DFT results

PtAg3 in Pm-3m / PW91 / mean atomic volume 17.1 Å³/atom
RuCoCuAl3 in Amm2, -1.2% uniaxial deformation along [100] / PBE / density of states within about 0.2 eV of the Fermi energy 0.433 states/eV per atom / spin polarization near the Fermi level -2.25 % / largest on-site spin moment 0.377 μ_B / strain energy E_s 0.960 meV atom⁻¹ / applied uniaxial stress (σ > 0 for tension) -1.809 GPa
LaAu in Cmcm / PBEsol / density of states within about 0.2 eV of the Fermi energy 0.726 states/eV per atom / average Fermi velocity 4.386 10⁵ m/s
TaNbC2 in P-6 / PET-MAD-S 1.6 (machine-learned potential) / mean atomic volume 12.2 Å³/atom
rock-salt ZrN in Fm-3m / LDA / mean atomic volume 11.5 Å³/atom; vs observed: volume 11.99 Å³/atom (diffraction)
Ga5AlPAs5 in Pm / GFN1-xTB (tight binding) / mean atomic volume 23.4 Å³/atom
Ga3Ge in P63/mmc / MACE-MPA-0 (machine-learned potential) / ΔH_f 0.09 eV/atom
Zr5SiN8 in I-4 / PET-OMat-S (machine-learned potential) / elastic stiffness coefficient c44 57.33 GPa / VRH Poisson's ratio 0.378
TiW2TaSi4 in Pmm2 / SevenNet-l3i5 (machine-learned potential) / bulk elastic modulus 160 GPa
BaAl2SnO6 in R32 / HSE06@PBE / theoretical band gap 1.67 eV
PdCu3InBi in P-6m2, at 4 GPa / BLYP / theoretical band gap 0.00 eV
rhombohedral BaTiO3 in R3m, -3% uniaxial strain along [0001] / GW (G0W0 from PBEsol) / theoretical smallest direct gap 3.849 eV; vs observed: unstrained BaTiO3 (tetragonal, P4mm): smallest direct gap 3.05 eV (single crystal, 298 K, from k^2 extrapolation, optical absorption edge)
defect chalcopyrite CdGa2Se4, biaxially strained by -0.75% in the (110) plane / HSE06@PBE / theoretical smallest direct gap 2.255 eV; vs observed: unstrained CdGa2Se4 (I-4): smallest direct gap 2.43 eV (direct, optical absorption)
R8 Si, -0.5% uniaxial deformation along [0001] / Stillinger-Weber (force field) / mean atomic volume 18.0 Å³/atom; vs observed: unstrained Si (Fd-3m): volume 20.02 Å³/atom (298 K, diffraction)
AgCuCoSn in Pmm2, [010]–[100] shear strain: +3% / PBEsol / average nearest-neighbor distance ⟨d_NN⟩ 2.618 Å / d_min(Ag–first shell) 2.721 Å / longest Ag bond length in the first coordination shell 2.962 Å
4H-SiC, +2.4% uniaxial deformation along [1-100] / PBEsol / unit-cell parameter a 3.135 Å / lattice parameter c 10.07 Å / ρ 3.151 g/cm³ / average nearest-neighbor distance ⟨d_NN⟩ 1.895 Å / d_min(C–first shell) 1.894 Å / longest C bond length in the first coordination shell 1.915 Å; vs observed: unstrained SiC (4H, P63mc): a = 3.081, c = 10.085 Å, density 3.2 g/cm³
GeTa3C3Sn in R3m / PET-OMAD-S (machine-learned potential) / mean atomic volume 16.0 Å³/atom
Co3Al in P-3m1 / LDA (remark: doubtful: it includes the strain energy of another functional's geometry) / ΔH_f -0.05 eV/atom
Cd2Zn6S6TeSe in Pm, biaxially strained by +2% in the (100) plane / HSE06@PBE / theoretical smallest direct gap 1.490 eV
RuNi in R-3m, -0.8% biaxial strain in the (0001) plane / PW91 / mean atomic volume 12.4 Å³/atom
MgZnSe2 in P-4m2, biaxially strained by +1% in the (100) plane, cell otherwise fixed / HSE06@PBE / theoretical smallest direct gap 2.532 eV
Ga5AlN6 in Cm / PBEsol / unit-cell parameter a 10.50 Å / length of lattice vector b 3.166 Å / lattice parameter c 8.948 Å / ρ 5.673 g/cm³ / average nearest-neighbor distance ⟨d_NN⟩ 1.927 Å / interaxial angle β in the conventional cell 115.2 deg
TiRe in Cmmm / PET-OMat-S (machine-learned potential) / lowest q = 0 optical phonon frequency ν_opt (minus sign if imaginary) 198.1 cm⁻¹
NiAs-type MnSe, +1% uniaxial deformation along [1-100] / PET-OMat-S (machine-learned potential) / lowest q = 0 optical phonon frequency ν_opt (minus sign if imaginary) 125.4 cm⁻¹
HfZrO4 in C2/m, biaxially strained by -0.5% in the (010) plane / MACE-MPA-0 (machine-learned potential) / mean atomic volume 11.1 Å³/atom
Ba2CaTi3O9 in P4/mmm / SevenNet-0 (machine-learned potential) / lowest q = 0 optical phonon frequency ν_opt (minus sign if imaginary) -188.5 cm⁻¹
YRu3GaBi in P-6m2 / PBE / theoretical band gap 0.00 eV
Sr3In in Fm-3m / PBE+D3 / mean atomic volume 39.6 Å³/atom
SnS in Pnma, -1.5% biaxial strain in the (100) plane / PBEsol / mean atomic volume 22.9 Å³/atom; vs observed: unstrained SnS (Pnma): volume 24.31 Å³/atom (diffraction)
stannite-type Cu2HgSiTe4 / PET-MAD-S 1.6 (machine-learned potential) / mean atomic volume 28.1 Å³/atom
Au2Ag3Pd3In2 in Pm, Pm-ordered, unlike-pair fraction 29% / WC / theoretical band gap 0.00 eV
Ti3NbB4 in Pm, -3.6% biaxial strain in the (010) plane, other dimensions held / PBEsol / density of states within about 0.2 eV of the Fermi energy 0.444 states/eV per atom